optB88-vdW predicts that orthorhombic NbKO3 has a lowest zone-center optical phonon frequency (negative if imaginary) of -68.52 cm^-1.
HSEsol gives Ga2InYN4 in Cm, no. 8 a theoretical lowest direct bandgap of 1.763 eV.
DFT-PBEsol predicts that ordered Ga0.5Al0.5As0.5Sb0.5 in Pmm2, no. 25 has a density of 4.718 g/cm^3, a mean nearest-neighbour (NN) spacing of 2.526 angstrom, a unit cell dimension a of 4.179 angstrom, a cell length b of 4.180 angstrom, a c-axis lattice parameter of 5.911 angstrom and an As-site bond length averaged over the 4 nearest neighbours of 2.498 angstrom.
PBE0 gives layered hexagonal ScN (started as P63/mmc) a theoretical lowest direct bandgap of 3.009 eV. When ScN (rock-salt, Fm-3m) is measured, the smallest direct gap is 2.1 eV.
DFT-PBEsol gives ordered CdSe0.2Te0.8 in I4/mmm, no. 139 (-2% uniaxial strain along [110]) a mean lateral strain ε_lat of 0.512 %.
SCAN gives a sheet of Hf2TiS3Se3 an E_vac − E_CBM of 5.33 eV.
vdW-DF gives PtSn3S8 in R-3m, no. 166 (+1.6% biaxial strain in the (0001) plane) a lowest zone-center optical phonon frequency (negative if imaginary) of 65.41 cm^-1.
r2SCAN+rVV10 gives pyrite-type PdSe2 (+1.6% biaxial strain in the (111) plane) a density of states within about 0.4 eV of the Fermi energy of 0.553 states/eV per atom.
DFT-PBEsol predicts that HfIn2MgO6 in P-3m1, no. 164 (+2.25% uniaxial strain along [11-20]) (remark: doubtful) has a hole eff. mass (directional harmonic avg.) of 1.787 m₀.
PBE+D3(BJ) gives SrO in P4/nmm, no. 129 an atomic volume of 16.8 Å3/atom. When SrO (Fm-3m) is measured, the volume is 17.01 Å³/atom (diffraction).
DFT-PBEsol predicts that LiAsSe2 in Cc, no. 9 has an E_f of -0.56 eV per atom.
PET-OMAD-S (machine-learned potential) gives Cd2Zr in I4/mmm, no. 139 (+1.5% biaxial strain in the (001) plane) an atomic volume of 20.5 Å3/atom.